* CdHgTe2 (space group P3m1), (11-20) surface, 9.2 Å film: HSE06 hybrid DFT IP 5.66 eV
* Cd3 Ga2 O8 Sn1 (space group No. 8): GGA-PBE (remark: doubtful: it includes the strain energy of another functional's geometry) E$_{form}$ -1.38 eV per atom
* ordered W$_{0.25}$Mo$_{0.75}$Se$_{0.25}$Te$_{1.75}$ (space group No. 156), neutral W-on-Te antisite defect (site 5 of 7), 36-atom cell: rVV10 (remark: doubtful) cell spin magnetic moment 0.121 μB, largest local magnetic moment (spin contribution) 0.028 μB
* perovskite BaSnO$_{3}$: PW91 Voigt–Reuss–Hill shear modulus 91.20 GPa, polycrystalline Young's modulus (Hill) 224.1 GPa, elastic modulus C$_{11}$ 254.9 GPa, elastic modulus C$_{12}$ 78.83 GPa, elastic modulus C$_{44}$ 93.37 GPa, VRH Poisson's ratio 0.228; vs experiment: shear modulus 99.9 GPa (ceramic, 298 K, 95% dense), Young's modulus 244 GPa (powder, ultrasonic pulse-echo), Poisson's ratio 0.22 (cubic, ceramic, 298 K, about 95% dense, derived from measured E and G)
* Ba2 Na1 O6 Os1 (space group No. 225), neutral missing O atom, 30-atom cell: r2SCAN meta-GGA cell spin magnetic moment 5 μB, largest local magnetic moment (spin contribution) 0.696 μB
* Ag1 Ti2 (space group No. 139): PET-MAD-S 1.6 (machine-learned potential) volume per atom 17.1 Å³ per atom
* (1 0 0) As4 Li4 Ni1 Pd1 surface (space group No. 12), 6.3 Å film: GGA-PBEsol electronic DOS in a window of about ±0.2 eV centered on the Fermi energy 0.206 states/eV per atom
* (11$\bar{2}$0) delafossite PtCoO$_{2}$ surface, 8.4 Å film: GGA-PBEsol surface formation energy 1.91 J m-2
* (1 0 0) Ca1 Co1 Fe1 P2 surface (space group No. 119), 5.7 Å film: PBE+D2 (remark: doubtful: it includes the strain energy of another functional's geometry) surface formation energy 1.99 J m-2
* HfZrSi2O8 (space group I-4m2), Ga substituting for Si (site 2 of 2), 1 in 6: DFT-LDA (remark: doubtful: it includes the strain energy of another functional's geometry) energy of substitution 6.15 eV
* Ge1 Si3 Sn2 (space group No. 44): GGA-PBEsol Voigt–Reuss–Hill shear modulus 40.64 GPa, polycrystalline Young's modulus (Hill) 101.6 GPa, VRH Poisson's ratio 0.251, theoretical Vickers hardness (H$_{v}$, empirical model) 6.136 GPa, longitudinal sound velocity v$_{l}$ (polycrystalline) 5.272 km/s, transverse wave speed c$_{T}$ in a polycrystalline solid 3.042 km/s
* (0 1 0) ordered PbS$_{0.8}$Te$_{0.2}$ surface (space group No. 12), 6.5 Å film: r2SCAN meta-GGA CBM depth below vacuum 4.22 eV
* (1 0 0) δ-NbNi$_{3}$ surface, 6.4 Å film: r2SCAN meta-GGA (remark: doubtful: it includes the strain energy of another functional's geometry) surface formation energy 2.33 J m-2
* ordered Sn$_{0.2}$Ge$_{0.8}$Se$_{0.2}$Te$_{0.8}$ (space group No. 8), neutral missing Ge atom (site 4 of 4), 30-atom cell, from the pure elements: r2SCAN+rVV10 formation enthalpy 0.35 eV
* Bi4 Cl1 O4 P1 (space group No. 12): GGA-PBE (remark: doubtful) m$_{h}$* (harmonic average over directions) 0.435 m_0
* WMoTe4 (space group P-6m2), neutral Te-on-W antisite, 24-atom cell, from the pure elements: SevenNet-l3i5 (machine-learned potential) (remark: doubtful: it includes the strain energy of another functional's geometry) formation enthalpy 2.00 eV
* As2 O1 Sr4 (space group No. 139), substitutional Sb on the As site, 1 in 10: r2SCAN meta-GGA computed largest energy gap near the Fermi level 1.542 eV, computed HOMO-LUMO energy gap ΔE$_{HL}$ 1.542 eV
* Pd2GeSi (space group Pmn21), (100) surface, 7.0 Å film: revPBE (remark: doubtful: it includes the strain energy of another functional's geometry) surface formation energy 1.12 J m-2
* TaWCN (space group Cm): r2SCAN+rVV10 (remark: doubtful: it includes the strain energy of another functional's geometry) alloy formation enthalpy from the Pmm2 parent compounds TaWN$_{2}$ and TaWC$_{2}$ -195.0 meV atom⁻¹
* Hf1 N3 Ti2 (space group No. 71), substitutional P on the N site (site 2 of 2), 16.7% P: rev-vdW-DF2 electronic DOS in a window of about ±0.4 eV centered on the Fermi energy 0.419 states/eV per atom
* PbFCl-type SmOCl: SevenNet-0 (machine-learned potential) E$_{form}$ -3.12 eV per atom; vs experiment: formation enthalpy -1000.4 kJ/mol (tetragonal, 298 K)
* Hf3 S5 Se1 (space group No. 146), freestanding sheet, 2 layers: DFT-LDA computed E$_{g}$ (direct) 1.444 eV; vs experiment: bulk Hf3 S5 Se1 (alloy, P-3m1): band gap 1.73 eV (300 K, optical absorption edge)
* In2CS (space group R3m), (11-20) surface, 7.6 Å film: GGA-PBEsol CBM depth below vacuum 4.38 eV
* (1 1 0) zinc-blende AlAs surface (space group No. 216), 12.0 Å film: PET-MAD-S 1.6 (machine-learned potential) surface formation energy 0.83 J m-2
* Pt1 Se1 Sn1 (space group No. 198): HSE06 hybrid DFT computed E$_{g}$ (direct) 1.049 eV
* ordered BeCd$_{0.5}$Zn$_{0.5}$TeSe (space group No. 8): r2SCAN meta-GGA (remark: doubtful) m$_{h}$* (harmonic average over directions) 0.378 m_0
* (1 0 0) ordered W$_{0.5}$Mo$_{0.5}$ surface (space group No. 65), 9.4 Å film: GGA-PBE electronic DOS in a window of about ±0.2 eV centered on the Fermi energy 0.982 states/eV per atom
* (1 1 0) half-Heusler ScAuSn surface, 16.1 Å film: LAK (remark: doubtful: it includes the strain energy of another functional's geometry) surface formation energy 1.22 J m-2
* ordered GaSe$_{0.5}$S$_{0.5}$ (space group No. 164), freestanding sheet, 2 layers: HSE06@PBE IP 6.26 eV
* vulcanite (CuTe), freestanding sheet, 3 layers: vdW-DF-cx work function 4.43 eV
* Ge1 Sb1 Zr1 (space group No. 129): GGA-PBEsol electronic DOS in a window of about ±0.4 eV centered on the Fermi energy 0.357 states/eV per atom
* ordered Zr$_{0.5}$Ti$_{0.5}$C (space group No. 123), neutral missing C atom (next to 2 Ti and 4 Zr), 32-atom cell: DFT-LDA electronic DOS in a window of about ±0.4 eV centered on the Fermi energy 0.231 states/eV per atom